Calculated properties

beta-tin nitride (No. 176) ((11-20) biaxial strain, ε = -1%) was studied in LDA, where its energy relative to the unstrained cell equals 2.101 meV/atom and its mean in-plane stress, positive in tension equals -2.151 GPa.
Within PET-OMat-S (machine-learned potential), MgMnGe (P4/nmm) (-2.25% uniaxial strain along [001]) is found to have an energy relative to the unstrained cell of 3.194 meV/atom and a uniaxial stress, positive in tension of -2.840 GPa.
MgZn2Te3 (P-4m2) (+6.75% shear strain between [100] and [001]) was studied in PET-MAD-S 1.6 (machine-learned potential), where its energy relative to the unstrained cell equals 10.88 meV/atom and its shear stress equals 1.700 GPa.
trigonal CSi3 (No. 156) ((0001) biaxial strain, ε = +2.4%) was studied in GFN1-xTB (tight binding), where its energy relative to the unstrained cell equals 11.62 meV/atom and its mean in-plane stress, positive in tension equals 4.836 GPa.
CaCu5-type LaNi5 (P6/mmm) (+3% biaxial strain in the (11-20) plane) was studied in vdW-DF-C09 (remark: doubtful: the smearing may have much effect on the result), where its magnetic moment equals 0.16 μB per atom.
hexagonal ScIn2GaO6 (No. 187) was studied in PBE (remark: doubtful), where its hole mass (harmonic mean over directions) equals 1.761 m_e.
Within r2SCAN+D3(BJ), 2H delafossite copper indium oxide ((0001) biaxial strain, ε = +1.2%) is found to have an energy relative to the unstrained cell of 2.440 meV/atom and a mean in-plane stress, positive in tension of 2.369 GPa.
monoclinic PdNi3 (No. 12) was studied in PW91, where its magnetic moment equals 0.59 μB per atom. When Ni0.75Pd0.25 (alloy, Fm-3m) is measured, the saturation moment per atom is 0.59 μB.
monoclinic Mg2CdZnTe4 (No. 6) was studied in PW91, where its computed smallest direct gap equals 1.294 eV.
zinc blende lithium bromide was studied in PBEsol, where its transverse speed of sound in a polycrystal equals 1.446 km/s and its elastic Debye temperature equals 167.1 K. When LiBr (Fm-3m) is measured, the transverse speed of sound is 2.07 km/s (at 298 K) and the Debye temperature is 340 K.
rhombohedral CdZnSn2O6 (No. 146) (sheared by +3.38% between the [1-100] and [0001] axes) was studied in PBEsol, where its energy relative to the unstrained cell equals 1.191 meV/atom and its shear stress equals 0.924 GPa.
BaCuRuAs2 (I-4m2) (+1% uniaxial strain along [001]) was studied in PBE, where its mean transverse strain equals -0.337 %.
antarcticite (CaH12O6Cl2) was studied in LDA (remark: doubtful: it includes the strain energy of another functional's geometry), where its formation energy equals -1.53 eV per atom. In the lab, it shows a formation enthalpy of -623.15 kcal/mol (single crystal, 298 K).
hexagonal BaSnS3 (No. 194) was studied in HSE03, where its computed smallest direct gap equals 1.139 eV.
rhombohedral CuAlSSe (No. 160) was studied in PBEsol+D3(BJ), where its bulk modulus equals 78 GPa.
SrSnF4 (R-3m) was studied in SevenNet-l3i5 (machine-learned potential), where its formation energy equals -3.12 eV per atom.
tetragonal Ga4PAs3 (No. 121) was studied in PBE, where its volume equals 23.0 Å³ per atom.
Within r2SCAN, trigonal In2GaAl3As6 (No. 156) is found to have an elastic constant C33 of 147.2 GPa, an elastic constant C44 of 30.68 GPa, a Poisson's ratio (Hill average) of 0.266, a Vickers hardness (empirical estimate) of 5.693 GPa, a longitudinal speed of sound in a polycrystal of 5.036 km/s and a transverse speed of sound in a polycrystal of 2.845 km/s.
Within LDA, η2-AlCu (relaxed from C2/m) is found to have a density of states within about 0.2 eV of the Fermi level of 0.197 states/eV per atom.
orthorhombic HfTi3N4 (No. 65) was studied in PET-OMat-S (machine-learned potential), where its volume equals 10.2 Å³ per atom.
CdPbSTe (R3m) was studied in PBE, where its electron effective mass equals 0.17 electron masses.
Within MACE-MPA-0 (machine-learned potential), MgAl2SnO6 (R32) (remark: without LO-TO splitting) is found to have a highest zone-center phonon of 705 cm⁻¹.
Within SevenNet-0 (machine-learned potential), tetragonal Li3PO4 (lithium phosphate) (No. 139) (remark: without LO-TO splitting) is found to have a highest zone-center phonon of 873 cm⁻¹. Measurements on Li3PO4 (Pnma) find a highest zone-centre phonon of 1153 cm⁻¹ (powder, infrared absorption).
Within LAK, orthorhombic PbSe (lead selenide) (No. 63) (remark: doubtful: it includes the strain energy of another functional's geometry) is found to have a formation energy of -0.62 eV per atom. When PbSe (clausthalite, Fm-3m) is measured, the formation enthalpy is -24.6 kcal/mol.